Crystal & Space group & Case & Method & Remark & Mean atomic volume [Å^3/atom] & lab value \\
\hline
PtNi$_3$SiGe$_3$ & #6 & - & SevenNet-l3i5 (machine-learned potential) & - & 14 & - \\
cubic KCaWNbO₆ & F-43m & - & PET-OMAD-S (machine-learned potential) & - & 12 & - \\
Ga3B3N4P2 & P3m1 & at 1.5 GPa & r2SCAN+rVV10 & - & 11 & - \\
K$_2$As$_2$SnS$_6$ & #147 & +1.5% uniaxial strain along [11-20] & GGA-PBEsol & - & 25 & unstrained K2As2SnS6 (P-3): volume = 25.59 Å³/atom (293 K, diffraction) \\
BaAl$_2$TiO$_6$ & #123 & - & SCAN & - & 10 & - \\
CuSeO$_4$ & #63 & - & PBE+U & - & 13 & - \\
SiGe & #1 & - & r²SCAN & - & 20 & - \\
Rb2ZnCoCl6 & P-3m1 & - & SevenNet-l3i5 (machine-learned potential) & - & 27 & - \\
NbSi$_7$C$_8$ & #156 & - & GFN1-xTB (tight binding) & - & 12 & - \\
Al$_4$Te$_2$SeS & #156 & -2% uniaxial strain along [1-100] & PBE+D3(BJ) & - & 26 & - \\
zinc-blende FeN & #216 & at 3 GPa & GGA-PBE & doubtful & 9 & FeN (F-43m) at ambient pressure: volume = 9.99 Å³/atom (diffraction) \\
SnSi$_5$ & #156 & -1.2% biaxial strain in the (0001) plane & LDA & - & 21 & - \\
La$_4$Se$_3$ & #166 & - & PET-OMat-S (machine-learned potential) & - & 31 & - \\
PbSiAs$_2$ & #160 & at 1.5 GPa & PET-MAD-S 1.6+D3(BJ) (machine-learned potential) & - & 27 & - \\
MgCdSn2As4 & I-4 & - & GGA-PBEsol & - & 28 & - \\
WMoO$_6$ & #74 & +3% biaxial strain in the (001) plane & GGA-PBEsol & - & 14 & - \\
CuPt-ordered In$_2$AsSb & - & +1.6% biaxial strain in the (11-20) plane & GGA-PBEsol & - & 32 & - \\
BAlNP & #160 & -1% biaxial strain in the (0001) plane & GGA-PBEsol & - & 11 & - \\
caesium silver indium chloride double perovskite & Fm3̄m & +4.5% biaxial strain in the (001) plane & GGA-PBEsol & - & 30 & unstrained Cs2AgInCl6 (Fm-3m): volume = 28.68 Å³/atom (213 K, diffraction) \\
InAlPAs & P3m1 & - & PET-OMAD-S (machine-learned potential) & - & 24 & - \\
FeGa$_3$ & #136 & - & MACE-MPA-0 (machine-learned potential) & - & 16 & volume = 16.12 Å³/atom (diffraction) \\
GeSi$_2$O$_6$ & #21 & -2.25% uniaxial strain along [001] & LDA & - & 14 & - \\
LiAgIn2Te4 & I-4 & - & PET-OMAD-S (machine-learned potential) & - & 33 & - \\
Mg$_2$CdZnO$_4$ & #156 & +1.2% biaxial strain in the (11-20) plane & LDA & - & 13 & - \\